r2SCAN run on LuO6Sc3 [R3, No. 146] finished: volume = 12.1 Å³ per atom
MACE-MPA-0+D3(BJ) (machine-learned potential) run on CuInMn2S4 [I-42m, No. 121] finished: volume = 21.0 Å³ per atom
HSE06 run on Ir2PtSi4 [R-3m, No. 166], at p = 3 GPa finished: volume = 15.1 Å³ per atom
PET-OMat-S (machine-learned potential) run on ordered Ag2Si0.5Ge0.5Se3 [Cm, No. 8] finished: volume = 26.1 Å³ per atom
r2SCAN+D3(BJ) run on ordered NaGaS1.5Se0.5 [R3m, No. 160] finished: volume = 25.3 Å³ per atom
PBEsol run on body-centered tetragonal In, (100) in-plane biaxial strain of +1.5% finished: volume = 26.0 Å³ per atom; vs experimental value: unstrained In (I4/mmm): volume = 26.02 Å³/atom (diffraction)
HSE12s run on ordered In0.2Ga0.8Sb [R3m, No. 160], at p = 3 GPa finished: volume = 28.6 Å³ per atom
HSE06 run on Pb5Se6Sr [C2/m, No. 12] finished: volume = 29.7 Å³ per atom
HSE06 run on MgPb2Se4Sn [P2/m, No. 10], ε_[010] = +2.25%, uniaxial finished: volume = 26.9 Å³ per atom
PBEsol run on MoRu6Ti [P4/mmm, No. 123] finished: volume = 13.8 Å³ per atom
HSE06 run on Cd3Se2Te [P3m1], +1.5% biaxial strain in the (0001) plane finished: volume = 31.6 Å³ per atom
PBEsol+D3(BJ) run on ordered Cs0.25Rb0.5K0.25H [P4/mmm, No. 123], (001) in-plane biaxial strain of -4.5% finished: volume = 22.7 Å³ per atom
PBEsol run on ordered Mg0.4Zn0.6S0.6Te0.4 [R3m, No. 160], ε_[1-100] = +2%, uniaxial finished: volume = 24.2 Å³ per atom
r2SCAN run on C2Co4CuFeSc2 [I4/mmm, No. 139] (remark: doubtful: the cells may be in different spin or electronic states, so their differences needn't come from the stated change) finished: volume = 11.0 Å³ per atom
PET-OMat-S (machine-learned potential) run on C3NbTa3W2 [P3m1, No. 156] finished: volume = 13.5 Å³ per atom
HSE06 run on BiIn2PdSn [P3m1, No. 156] finished: volume = 26.2 Å³ per atom
r2SCAN+D3(BJ) run on AuF6NO2 [P2/m, No. 10] (remark: doubtful) finished: volume = 12.9 Å³ per atom
HISS run on chalcopyrite CuGaSe2, (100) in-plane biaxial strain of -0.5% finished: volume = 21.7 Å³ per atom; vs experimental value: unstrained CuGaSe2 (I-42d): volume = 21.76 Å³/atom (293 K, diffraction)
optB88-vdW run on CsKH2S2 [Pm] finished: volume = 26.8 Å³ per atom
r2SCAN-L run on Ti2GeC [R3m] finished: volume = 13.4 Å³ per atom
AM05 run on PdV [Pmma, No. 51], ε_[100] = +0.75%, uniaxial finished: volume = 13.6 Å³ per atom
PBEsol run on HfRuCoAl [F-43m] finished: volume = 14.1 Å³ per atom
PET-OMat-S (machine-learned potential) run on Hf2Pt3 [I4/mmm, No. 139] finished: volume = 17.9 Å³ per atom
r2SCAN run on CdTl2Cl2 [I4/mmm] finished: volume = 36.3 Å³ per atom
PET-OMat-S+D3(BJ) (machine-learned potential) run on BeO [P63/m, No. 176], at p = 3 GPa finished: volume = 8.0 Å³ per atom; vs experimental value: BeO (P63mc) at ambient pressure: volume = 6.90 Å³/atom (diffraction)
PBEsol run on GaOSc3 [Pm-3m, No. 221] finished: volume = 16.0 Å³ per atom
SOGGA run on Sr2AlNbO6 [Fm-3m] finished: volume = 11.7 Å³ per atom
HSE06 run on Ag2Al2La [I4/mmm, No. 139], at p = 3 GPa finished: volume = 20.9 Å³ per atom
r2SCAN run on ordered Hg0.75Zn0.25Se0.25Te0.75 [Pm, No. 6] finished: volume = 32.2 Å³ per atom
r2SCAN run on Ca3SSe2 [P-3m1, No. 164] finished: volume = 25.2 Å³ per atom
PBEsol run on CdHg5Se2Te4 [C2, No. 5] finished: volume = 32.5 Å³ per atom
LDA run on KTe [Pbam, No. 55] finished: volume = 31.7 Å³ per atom; vs experimental value: KTe (P63/mmc): volume = 42.70 Å³/atom (diffraction)